Crystal & Space group & System & Functional & Remark & Result & expt. \\
\hline
orthorhombic Ti$_{5}$MoFe$_{6}$ & No. 71 & uniaxial strain ∥ [100]: +3.6%, transverse dimensions constant & PBEsol & - & mean nearest-neighbor separation 2.520 Å; shortest bond length from Fe to its first coordination sphere 2.516 Å; distance from iron to the furthest atom in its first coordination sphere 2.597 Å & - \\
Cd2SnS3 & Immm & - & PBEsol & - & density of states within about 0.2 eV of the Fermi energy 0.139 states/eV per atom; Voigt–Reuss–Hill shear modulus 31.74 GPa; E$_{VRH}$ 83.14 GPa; ν$_{H}$ 0.310; longitudinal sound speed in the polycrystalline material 4.455 km/s; v$_{t}$ (polycrystal) 2.338 km/s & - \\
ZrCuAl & Imma & - & r²SCAN & - & ρ 6.193 g/cm³; mean nearest-neighbor separation 2.714 Å; a 5.161 Å; b-axis lattice constant 5.244 Å; lattice parameter c 7.203 Å; mean distance d$_{avg}$ of the 16 nearest atoms from the Zr site 3.063 Å & - \\
monoclinic LiBi$_{4}$Nb$_{3}$O$_{14}$ & No. 15 & [001]–[010] shear strain: +3% & LDA & - & computed direct band gap 2.957 eV & unstrained LiBi4Nb3O14 (C2/c): band gap 3.0 eV (UV-visible spectra) \\
tetragonal Ti$_{3}$Au$_{2}$In & No. 123 & - & PET-OMat-S (machine-learned potential) & - & compression modulus 115 GPa & - \\
monoclinic Sc$_{4}$CoNi$_{3}$Ga$_{8}$ & No. 8 & - & SevenNet-l3i5 (machine-learned potential) & - & V/N 15.7 Å³/atom & - \\
hexagonal Sc$_{6}$PtS$_{2}$ & No. 189 & - & PBEsol & - & compression modulus 92 GPa & - \\
tetragonal Hf$_{3}$Rh$_{4}$Ni & No. 123 & - & PET-OMat-S (machine-learned potential) & - & Voigt–Reuss–Hill shear modulus 50.50 GPa; E$_{VRH}$ 138.5 GPa; elastic constant C$_{11}$ 247.9 GPa; elastic constant C$_{12}$ 116.7 GPa; elastic constant C$_{13}$ 167.9 GPa; elastic constant C$_{33}$ 209.4 GPa & - \\
tetragonal FeIr$_{4}$AgGa$_{2}$ & No. 123 & - & r²SCAN & - & net magnetization 0.55 μB per atom & - \\
trigonal RbRaF$_{6}$ & No. 147 & - & HSE06 & doubtful: the cells may differ in a second way, such as a distortion that only some of them made, so their differences needn't come from the stated change & density of states within about 0.4 eV of the Fermi energy 0.567 states/eV per atom & - \\
monoclinic manganese(III) fluoride (MnF$_{3}$) & No. 15 & ↑↓↑↓ spin order & r²SCAN & - & net magnetization 0.00 μB per atom & - \\
ZrTi2SeS5 & Cm & - & r²SCAN+rVV10 & - & enthalpy of formation -1.61 eV/atom & - \\
MoIrNi & P21/m & - & optB88-vdW & - & density of states within about 0.2 eV of the Fermi energy 0.758 states/eV per atom & - \\
tetragonal YTaN$_{2}$O & No. 99 & 10 GPa & HSE06 & - & compression modulus 201 GPa & - \\
monoclinic Ba$_{2}$Sb$_{2}$O$_{7}$ & No. 12 & - & revTPSS & doubtful: it includes the strain energy of another functional's geometry & enthalpy of formation -1.95 eV/atom & - \\
rhombohedral lithium thioantimonite (Li$_{3}$SbS$_{3}$) & No. 148 & +2% (0001) biaxial strain & PBEsol & - & hole effective mass (harmonic mean over directions) 1.104 m₀; E(ε) − E(0) 2.703 meV atom⁻¹; average in-plane normal stress (+ tensile, − compressive) 1.147 GPa & - \\
rhombohedral BiMnF$_{6}$ & No. 148 & lattice parameters set to BiRuF$_{6}$ values & LDA & - & net magnetization 0.50 μB per atom & - \\
Ge6Si3C & R3m & - & vdW-DF & - & density of states within about 0.2 eV of the Fermi energy 0.055 states/eV per atom & - \\
monoclinic Pb$_{7}$SnS$_{6}$Se$_{2}$ & No. 12 & - & SOGGA & doubtful: it includes the strain energy of another functional's geometry & enthalpy of formation -0.50 eV/atom & - \\
orthorhombic Fe$_{2}$Pd$_{3}$Pt$_{2}$Ni & No. 25 & - & MACE-MPA-0 (machine-learned potential) & - & V/N 14.2 Å³/atom & - \\
hexagonal TaVSi & No. 189 & - & LAK & doubtful: it includes the strain energy of another functional's geometry & enthalpy of formation -0.63 eV/atom & - \\
V3Mo4 & I4/mmm & +1.5% biaxial strain in the (110) plane & PBEsol & - & density of states within about 0.2 eV of the Fermi energy 0.622 states/eV per atom; E(ε) − E(0) 6.875 meV atom⁻¹; average in-plane normal stress (+ tensile, − compressive) 4.964 GPa & - \\
trigonal SrRuCoO$_{6}$ & No. 149 & - & HSE06 & - & net magnetization 0.11 μB per atom & - \\
MnFe5Ga4 & P4/mmm & - & HSE06 & doubtful: the cell isn't fully relaxed & computed band gap 0.00 eV & - \\